Computed values

[HSE] rhombohedral Sr2PdPt in R3m, rhombohedral: calculated energy band gap = 0.00 eV
[HSE] tetragonal RbAgZnO2 in I4mm, tetragonal: E_f = -0.71 eV per atom
[GGA-PBEsol] tetragonal ZrTiNi2Ge4 in P4mm, tetragonal, under an applied pressure of 15 GPa: minimum optical phonon frequency ω_min at the Γ point (imaginary modes negative) = 113.9 cm^-1
[PET-MAD-S 1.6 (machine-learned potential)] monoclinic Zn2SnTe2Se2 in P2, monoclinic, under an applied pressure of 2 GPa: volume = 27.6 Å³/atom
[HSE] orthorhombic RbKLiTiOF5 in Imm2, orthorhombic: calculated direct band gap = 6.131 eV
[GGA-PBEsol] Ca3WO6 in P21/c, +1.5% shear strain between [100] and [010]: static dielectric constant κ = 27.1 [observed: unstrained Ca3WO6 (P21/c): static permittivity = 15.3 (polycrystal, microwave dielectric measurement)]
[GGA-PBEsol] rhombohedral RbN3 (rubidium azide) in R-3m, rhombohedral: C33 = 39.14 GPa, C44 = 2.80 GPa, ν (Hill average) = 0.383, longitudinal wave velocity of the polycrystalline aggregate = 3.032 km s⁻¹, polycrystalline transverse sound velocity = 1.322 km s⁻¹, θ_D^el = 156.0 K
[GGA-PBEsol] monoclinic Sr2Ta2O7 (strontium pyrotantalate) in C2/m, monoclinic: static dielectric constant κ = 9.6
[PET-OMat-S (machine-learned potential)] tetragonal Ga2SiS in I-42d, tetragonal (remark: without LO-TO splitting): highest optical phonon frequency at Γ = 399 cm^-1
[HISS+SOC] HfNbRh6 in P4/mmm: calculated energy band gap = 0.00 eV
[GGA-PBEsol] rhombohedral B7P2Bi3Sb2 in R3m, rhombohedral, under an applied pressure of 5 GPa (remark: without LO-TO splitting): highest optical phonon frequency at Γ = 780 cm^-1
[mBEEF] tetragonal Ti2Rh in I4/mmm, tetragonal, uniaxially strained by -3% along [001]: volume = 14.9 Å³/atom
[HSE] cubic Zr3TaN in Pm-3m, cubic: E_f = -0.71 eV per atom
[GGA-PBEsol] orthorhombic Ga3AlN4 in Amm2, orthorhombic, uniaxially strained by +1.5% along [001]: calculated energy band gap = 2.14 eV [observed: Al0.25Ga0.75N (alloy, amorphous): optical gap = 4.1 eV (film, from transmission cutoff near 300 nm, UV-visible transmission)]
[r²SCAN] In2GaAl2Sb5 in R3m, at 0.5 GPa (remark: without LO-TO splitting): highest optical phonon frequency at Γ = 325 cm^-1
[r2SCAN+D3(BJ)] monoclinic ZrSnTi2Te8 in C2/m, monoclinic: Zr–neighbour distance averaged over the 6 closest atoms = 2.891 angstrom, Sn–neighbour distance averaged over the 6 closest atoms = 2.940 angstrom
[HSE] orthorhombic Al2NP in Pmn21, orthorhombic, -1% isotropic strain within the (001) plane: calculated direct band gap = 1.119 eV
[r²SCAN] tetragonal Ca5Se4Te in I4/m, tetragonal, -3% isotropic strain within the (001) plane: strain energy = 21.15 meV/atom, average in-plane normal stress (+ tensile, − compressive) = -4.454 GPa
[PET-OMAD-S (machine-learned potential)] trigonal In2Al4P5Bi in P3m1, trigonal: B_0 = 68 GPa
[SevenNet-l3i5 (machine-learned potential)] orthorhombic ZrNiSi in Imma, orthorhombic: arithmetic mean of the Voigt and Reuss shear moduli = 73.96 GPa, Young's modulus E in the Hill approximation = 191.7 GPa, ν (Hill average) = 0.296, longitudinal wave velocity of the polycrystalline aggregate = 6.082 km s⁻¹, polycrystalline transverse sound velocity = 3.273 km s⁻¹, θ_D^el = 448.5 K
[r2SCAN+rVV10] monoclinic TlCl2Br in Cm, monoclinic, under an applied pressure of 1.5 GPa: calculated direct band gap = 2.078 eV
[HISS] rutile tantalum dioxide in P42/mnm, tetragonal: calculated energy band gap = 0.00 eV [observed: TaO2 (P42/mnm): band gap = 0.3 eV (film, spectroscopic ellipsometry)]
[vdW-DF3-opt1] BeCd3SeTe3 in Cm: electron band mass = 0.10 mₑ
[TASK] tetragonal LuScCu2O2Se2 in P4mm, tetragonal (remark: doubtful): harmonic mean of the directional hole effective masses = 0.763 mₑ